Computed values

* La4MnFe3Si4 (#115): DFT-PBEsol DOS within ~0.4 eV of E_F 0.931 states/eV per atom, spin polarisation near the Fermi level -18.82 %, largest atomic spin magnetic moment 1.300 μB
* Na4AuCuP2 (C2/m), -1.5% biaxial strain in the (100) plane: SevenNet-0 (machine-learned potential) atomic volume 21 Å^3/atom
* TiWN2 (Pmm2): rSCAN atomic volume 10 Å^3/atom
* BaCaCu2O4 (#38): DFT-PBEsol (remark: doubtful: it includes the strain energy of another functional's geometry) ΔH_f -1.7 eV per atom
* Li2AgGe (#225): DFT-PBEsol bulk elastic modulus 53 GPa
* ZrSiS (#129): DFT-PBEsol Hill shear modulus 96.60 GPa, Young's modulus (Voigt–Reuss–Hill average) 235.9 GPa, C11 269.7 GPa, C12 84.37 GPa, C13 81.72 GPa, C33 235.3 GPa
* Fe4RhCo3 (P4/mmm), -3.6% biaxial strain in the (001) plane, other dimensions held: DFT (LDA) DOS within ~0.2 eV of E_F 1.157 states/eV per atom, spin polarisation near the Fermi level -52.85 %, largest atomic spin magnetic moment 2.554 μB
* TaW2N3 (#187): DFT (LDA) ΔH_f -0.8 eV per atom
* Ti2S3Te (#166): SevenNet-l3i5 (machine-learned potential) (remark: without LO-TO splitting) ω_max(Γ) 334 cm^-1
* alpha-quartz SiO2: Tersoff (force field) ΔE relative to P6222 -14.15 meV per atom
* TiSnSi2O8 (P3), P3 order with 50% unlike pairs: DFT-PBE ΔH_f -2.5 eV per atom
* InGaSe2 (#23), -0.75% biaxial strain in the (001) plane: DFT-PBEsol atomic volume 24 Å^3/atom
* Sn2Ge3Si3 (#8), +0.8% uniaxial strain along [001]: DFT-PBE elastic strain energy 0.464 meV per atom, stress along the uniaxial loading direction (positive for tension) 0.727 GPa
* Sr2TiSnO6 (#123): PBEsol+U atomic volume 13 Å^3/atom
* TaNbC2 (#12), C2/m order: r2SCAN+SOC DOS within ~0.4 eV of E_F 0.317 states/eV per atom
* CuAgB2C2 (#164): rev-vdW-DF2 lattice parameter a 2.738 Å, D_calc 6.087 g/cc, mean nearest-neighbor separation 1.914 Å
* CaAuAs (P63/mmc), +1% biaxial strain in the (10-10) plane: vdW-DF-cx (remark: without LO-TO splitting) ω_max(Γ) 221 cm^-1
* LaYO3 (#164): MACE-MPA-0+D3(BJ) (machine-learned potential) ΔH_f -3.7 eV per atom
* HfZrTi2Ge4Si4 (#21), +1.5% uniaxial strain along [010], other dimensions held: optB88-vdW DOS within ~0.4 eV of E_F 0.380 states/eV per atom
* Rb2TaNbO6 (#123): HSE06@PBE calculated E_g 3.4 eV
* W2Se3S (Cm), +2.4% biaxial strain in the (001) plane, other dimensions held: PET-OMAD-S+D3(BJ) (machine-learned potential) elastic strain energy 17.98 meV per atom, mean in-plane stress σ_∥ (positive = tensile) 6.223 GPa
* lonsdaleite (C) (P63/mmc), +2% biaxial strain in the (0001) plane: MACE-MPA-0 (machine-learned potential) elastic strain energy 17.60 meV per atom, mean in-plane stress σ_∥ (positive = tensile) 23.76 GPa
* Rb3GaP2 (#15), on the lattice of K3GaP2: DFT-PBE hole effective mass m_h* harmonically averaged over directions 1.540 m_0
* Ta (Im-3m): AM05 atomic volume 18 Å^3/atom [measured: volume = 18.01 Å³/atom (diffraction)]
* 4H-Ge, +2.25% biaxial strain in the (10-10) plane: DFT-PBEsol c-axis lattice parameter 13.46 Å, D_calc 5.075 g/cc, mean nearest-neighbor separation 2.470 Å, minimum distance from Ge to its nearest neighbors 2.470 Å, longest Ge–X distance (X = first-shell neighbor) 2.522 Å, ε_zz (z normal to the (10-10) plane) -1.139 % [measured: unstrained Ge (4-layer polytype, P63/mmc): a = 3.99, c = 13.107 Å (powder X-ray diffraction refinement); unstrained Ge (diamond, Fd-3m): density = 5.35 g/cm³ (293 K)]
* Mn3Co6Ga2Si (P-3m1): DFT-PBEsol DOS within ~0.4 eV of E_F 0.488 states/eV per atom, largest atomic spin magnetic moment 2.739 μB
* Pt3Pd3GeSi2 (#189), +2.4% biaxial strain in the (0001) plane: DFT-PBEsol DOS within ~0.2 eV of E_F 0.183 states/eV per atom
* Ga5AlN3Sb3 (Pm): DFT-PBE minimum distance from Al to its nearest neighbors 1.845 Å, longest Al–X distance (X = first-shell neighbor) 1.975 Å
* TaNbO5 (Pm), +2% biaxial strain in the (001) plane: HSE06@PBE calculated E_g (direct) 3.907 eV
* Cs2LiInCl6 (R-3m): SevenNet-l3i5 (machine-learned potential) atomic volume 30 Å^3/atom [measured: volume = 28.02 Å³/atom (diffraction)]
* CoNiAl2 (#123), at 6 GPa: DFT-PBEsol DOS within ~0.2 eV of E_F 0.532 states/eV per atom, ⟨v_F⟩ 3.940 10⁵ m/s
* LiAgB2H8 (#156): DFT-PBEsol atomic volume 10 Å^3/atom